Calculated properties

## ordered MgSe0.25Te0.75 (space group R3m)
PET-OMAD-S (machine-learned potential) results
enthalpy of formation: -0.91 eV atom⁻¹

## KMgO2Rb (space group I4mm)
RPA@r2SCAN results
enthalpy of formation: -1.57 eV atom⁻¹

## PSi (space group R3m), P = 4 GPa
r2SCAN+D3(BJ) results
cell volume per atom: 18.5 A^3/atom
observed: PSi (Cmc21) at ambient pressure: volume 20.64 Å³/atom (293 K, diffraction)

## In2Al4N3Sb3 (space group P3m1)
r2SCAN results
density of states N(E) averaged over approximately E_F ± 0.4 eV: 0.172 states/eV per atom

## AlB4Re (space group P6/mmm)
PBEsol results
D_calc: 8.389 g/cm^3
average distance from each atom to its closest neighbor: 1.936 Å
lattice constant a: 2.958 Å
unit-cell edge length c: 6.699 Å
average distance from the Re site to its 12 nearest neighbors: 2.434 Å

## N2O (space group Pnma)
HISS results
computed energy band gap: 8.37 eV

## ordered PbS0.2Se0.8 (space group I4/mmm)
PBEsol results
computed energy band gap: 0.16 eV

## CGaTa2 (space group R-3m)
HSE03+SOC results
density of states N(E) averaged over approximately E_F ± 0.2 eV: 0.415 states/eV per atom
avg. Fermi velocity v_F: 5.290 10⁵ m/s

## Ag2PbTe4Zn (space group I-42m), P = 2 GPa
PBEsol results
lowest optical-branch frequency at the BZ center (negative for an imaginary mode): 25.41 cm⁻¹

## AgFe2Pd3 (space group P4/mmm)
PBEsol+DMFT results
max. long-lived d moment (PM state): 2.853 μB
largest instantaneous d-electron local moment: 2.979 μB

## Ga2N4SiZn (space group I-42m)
r2SCAN results
remark: without LO-TO splitting
ω_max(Γ): 813 cm⁻¹

## ordered Sn0.5Si0.5O2 (space group Cmmm), uniaxial [001] strain of +2%
PBEsol results
computed energy band gap: 1.98 eV

## Cd2CsP2Rb (space group P4mm)
rev-vdW-DF2 results
electron effective mass m*: 0.10 m_e

## CuMgNiSn (space group F-43m)
HSE06 results
cell volume per atom: 15.1 A^3/atom

## Hf3ZrCN3 (space group I4mm)
MS1 results
remark: doubtful: it includes the strain energy of another functional's geometry
enthalpy of formation: -1.60 eV atom⁻¹

## KNaZr2O6 (space group Cm)
SevenNet-0 (machine-learned potential) results
remark: doubtful: the cell is unstable against strain in DFT
bulk modulus: 71 GPa

## Cu3Au-type Ni3Sn
PBEsol results
remark: doubtful
electron-phonon coupling strength λ: 0.094
electronic mean free path at T = 300 K: 19.01 nm

## Al3B2NP4 (space group R3m)
PET-MAD-S 1.6 (machine-learned potential) results
lowest optical-branch frequency at the BZ center (negative for an imaginary mode): 92.18 cm⁻¹

## C (space group Fd-3m), +2.4% uniaxial strain along [111]
PBEsol results
total energy per atom referenced to zero strain: 11.39 meV/atom
uniaxial normal stress (compression negative): 26.93 GPa

## CrCoNi3 (space group Cm)
PET-OMat-S (machine-learned potential) results
bulk modulus: 184 GPa

## Al3CoCr2 (space group P4/mmm)
HISS results
remark: not the ground state; doubtful: it relaxed to a cell whose proportions differ from the given one's by over 8%
lowest optical-branch frequency at the BZ center (negative for an imaginary mode): 139.5 cm⁻¹

## Eu3LaPo4 (space group Pm-3m)
PBEsol results
remark: doubtful
density of states N(E) averaged over approximately E_F ± 0.4 eV: 1.506 states/eV per atom

## RbScTe2 (space group R3m)
PBEsol results
cell volume per atom: 32.9 A^3/atom

## CdMg3S2Te2 (space group Cmm2)
r2SCAN results
ε(0): 7.8

## As2Mo (space group C2/m), (001)-plane biaxial strain: +1.6%
r2SCAN results
remark: without LO-TO splitting
ω_max(Γ): 287 cm⁻¹

## NbRu7 (space group P-6m2)
r2SCAN+D3(BJ) results
density of states N(E) averaged over approximately E_F ± 0.2 eV: 0.828 states/eV per atom

## MgRhZn (space group Amm2), (100)-plane biaxial strain: +1%
PET-OMAD-S (machine-learned potential) results
cell volume per atom: 14.6 A^3/atom

## AlNb2W (space group P4/mmm)
PBEsol+DMFT results
max. long-lived d moment (PM state): 0.104 μB
largest instantaneous d-electron local moment: 1.732 μB
quasiparticle mass renormalisation: 1.086

## BiO2Y2 (space group I4/mmm), uniaxial [100] strain of +4.5%
mBEEF results
cell volume per atom: 20.6 A^3/atom

## La2O4Zn (space group I4/mmm)
HSE06 results
remark: without LO-TO splitting
ω_max(Γ): 497 cm⁻¹

## PPdTi (space group P-62m), keeping the ScPdP lattice
PBEsol results
remark: doubtful
ρ(300 K): 216.0 μΩ cm

## BiCdGeP (space group I212121)
LDA results
lowest optical-branch frequency at the BZ center (negative for an imaginary mode): 28.08 cm⁻¹